{"formula": "titanium aluminum nitride TiAlN2", "sg": "P-4m2, tetragonal", "case": "at the lattice parameters of GaAlN2", "xc": "LDA", "calculated E_gap [eV]": 0.00}
{"formula": "HfTi2Ta3N6", "sg": "Pmm2", "case": "-1.5% uniaxial strain along [001]", "xc": "AM05", "calculated E_gap [eV]": 0.00}
{"formula": "cubic perovskite yttrium monoaluminate", "xc": "PW91", "calculated E_gap [eV]": 2.88}
{"formula": "GeSi3C4", "sg": "P3m1", "case": "+0.75% uniaxial strain along [0001]", "xc": "HSE06@PBE", "calculated E_gap [eV]": 2.87}
{"formula": "RbCsTeI6", "sg": "F-43m, cubic", "case": "uniaxial [001] strain of +3%", "xc": "GGA-PBEsol", "calculated E_gap [eV]": 1.02}
{"formula": "scandium gallium aluminum oxide Sc2GaAlO6", "sg": "Cm, monoclinic", "xc": "GW (G₀W₀@PBE)", "calculated E_gap [eV]": 5.39}
{"formula": "scheelite-type calcium molybdenum oxide", "sg": "I4_1/a, tetragonal", "xc": "HSE06@PBE", "calculated E_gap [eV]": 5.20, "experiment": "band gap = 3.87 eV (powder, optical band gap)"}
{"formula": "scandium niobium carbide ScNbC2", "sg": "P4/mmm, tetragonal", "xc": "GGA-PBEsol", "calculated E_gap [eV]": 0.00}
{"formula": "Nowotny–Juza lithium zinc arsenide", "xc": "B3PW91", "calculated E_gap [eV]": 1.56, "experiment": "band gap = 1.51 eV (300 K, optical absorption edge)"}
{"formula": "tin silicide SnSi3", "sg": "Pmn2_1, orthorhombic", "xc": "PBE0@PBE", "calculated E_gap [eV]": 1.37}
{"formula": "elemental silicon", "xc": "HSE06", "calculated E_gap [eV]": 1.17, "experiment": "band gap = 1.17 eV (diamond)"}
{"formula": "SrZrO2Se", "sg": "P4/mmm", "case": "on the lattice of SrZrO2S", "xc": "GW (G₀W₀@PBEsol)", "calculated E_gap [eV]": 2.85}
{"formula": "MgScS2I", "sg": "I-4m2", "xc": "GGA-PBEsol", "calculated E_gap [eV]": 2.04}
{"formula": "aluminum indium nitride Al3InN4", "sg": "Pm-3m, cubic", "case": "uniaxial [110] strain of -3%", "xc": "PBE0@PBE", "calculated E_gap [eV]": 3.90}
{"formula": "niobium molybdenum tungsten sulfide Nb2MoWS8", "case": "2D sheet, -0.5% equibiaxial in-plane strain", "xc": "LDA", "remark": "doubtful: the gap is so narrow that the bands may be crossed or inverted", "calculated E_gap [eV]": 0.07}
{"formula": "Pb2SiSe4", "sg": "P21/c", "xc": "MS2", "calculated E_gap [eV]": 1.97}